Compound; Symmetry; Case; Theory; Remark; top zone-centre optical mode [cm-1]; experiment
magnesium zinc oxide Mg2ZnO3; P-3m1, trigonal; -1% biaxial strain in the (0001) plane; rigid-ion Morse (force field); without LO-TO splitting; 725; -
Ga3AlN4; Amm2; +2% uniaxial strain along [010]; DFT (PBEsol); without LO-TO splitting; 682; -
CoAgAl; I4mm; -; DFT (PBEsol); without LO-TO splitting; 315; -
lithium niobite (LiNbO2); P6_3/mmc, hexagonal; +3% biaxial strain in the (0001) plane; MACE-MPA-0 (machine-learned potential); without LO-TO splitting; 503; -
beta-quartz germanium(IV) oxide; -; -; DFT (PBEsol); without LO-TO splitting; 1004; GeO2 (rutile-type, P42/mnm): highest zone-centre phonon = 873 cm⁻¹ (300 K, micro-Raman spectroscopy)
Pb2GaVO6; Pmm2; -; SevenNet-l3i5 (machine-learned potential); without LO-TO splitting; 876; -
CSiO4; F222, orthorhombic; -; SevenNet-0+D3(BJ) (machine-learned potential); without LO-TO splitting; 1317; -
cadmium zinc telluride CdZnTe2; P3m1, trigonal; -; SevenNet-l3i5 (machine-learned potential); without LO-TO splitting; 158; -
Hf2Zr4CN5; P3m1, trigonal; -; SevenNet-0 (machine-learned potential); without LO-TO splitting; 526; -
TiTaRuCu intermetallic; F-43m, cubic; at 6 GPa; DFT (PBE); without LO-TO splitting; 229; -
lanthanum palladium germanide LaPd2Ge3; P6/mmm, hexagonal; -; PET-OMat-S (machine-learned potential); without LO-TO splitting; 228; -
wurtzite gallium mononitride; -; +2.4% uniaxial strain along [1-100]; PET-OMAD-S (machine-learned potential); without LO-TO splitting; 668; unstrained GaN (P63mc): highest zone-centre phonon = 692 cm⁻¹ (300 K, inelastic x-ray scattering)
OsSi; Pm-3m; +4.5% shear strain between [110] and [001]; optB88-vdW; without LO-TO splitting; 277; -
lead cadmium selenide PbCdSe2; I4/mcm, tetragonal; -; DFT (PBE); without LO-TO splitting; 184; -
lead gallium niobium oxide Pb2GaNbO6; Amm2, orthorhombic; -; DFT (r2SCAN); without LO-TO splitting; 705; -
B6N5P; R32; -; GFN1-xTB (tight binding); without LO-TO splitting; 1375; -
TaWCo4 intermetallic; F-43m, cubic; -; MACE-MPA-0 (machine-learned potential); without LO-TO splitting; 344; -
cobalt nickel silicide Co2NiSi6; I4/mmm, tetragonal; +1% uniaxial strain along [100]; DFT (PBE); without LO-TO splitting; 400; -
Ba2TiSnO6; Fm-3m; at 2 GPa; DFT (PBEsol); without LO-TO splitting; 761; -
bismuth ruthenium iron oxide BiRuFe2O6; R3, rhombohedral; -; SevenNet-l3i5 (machine-learned potential); without LO-TO splitting; 544; -
PbCdSeTe; R3m, rhombohedral; -; PET-OMat-S (machine-learned potential); without LO-TO splitting; 126; -
2H-gallium monoarsenide; -; on the lattice of AlAs; DFT (LDA); without LO-TO splitting; 274; GaAs (P63mc): highest zone-centre phonon = 267 cm⁻¹ (nanostructure, Raman scattering at room temperature)
aluminum indium oxide AlInO3; P6_3/mmc, hexagonal; -; DFT (PBE); without LO-TO splitting; 736; -
NiAs-type magnesium monosulfide; -; -; AM05; without LO-TO splitting; 411; MgS (Fm-3m): highest zone-centre phonon = 240 cm⁻¹ (infrared spectroscopy)